Simulation summary

ordered Sn0.5Si0.5O2 (Cmmm, No. 65) by r²SCAN => lattice constant a 6.254 Å, lattice constant b 6.426 Å, lattice constant c 2.950 Å, density 5.904 g/cm³, mean distance to the nearest neighbour 1.834 Å, shortest distance between two atoms 1.753 Å
Ba3AlAs3 (Cmce, No. 64), K-on-Ba substitution (7-fold site), 1 of 12 replaced by PET-OMAD-S+D3(BJ) (machine-learned potential) => substitution energy 1.65 eV
HfZr2SnO8 (P-1, No. 2) by optB88-vdW => electron effective mass 0.56 m_e
B-ditantalum pentoxide, (001) slab, 5.4 Å thin film by SCAN (remark: doubtful: it includes the strain energy of another functional's geometry) => surface energy 1.71 J/m2
KLuS2 (potassium lutetium sulfide) (R-3m, No. 166), Sr-on-K substitution, doped with 25% strontium by GGA-PBEsol => calculated widest gap near the Fermi level 1.879 eV, calculated gap between filled and empty levels 0.000 eV [observed: KLuS2 (R-3m): optical gap 4.03 eV (at room temperature, by photoluminescence excitation, on Eu-doped single-crystalline platelets)]
rutile iridium(IV) oxide, neutral B interstitial, calculated in a cell of 24 atoms by GGA-PBEsol => largest shift of a host atom 0.318 Å
Sr4HfTiZr2O12 (P4/m, No. 83) by GGA-PBEsol => electron effective mass 0.74 m_e
molybdic anhydride-II (P21/m, No. 11), 2D form, 3 ML by vdW-DF-C09 => hole mass (harmonic mean over directions) 1.155 m_e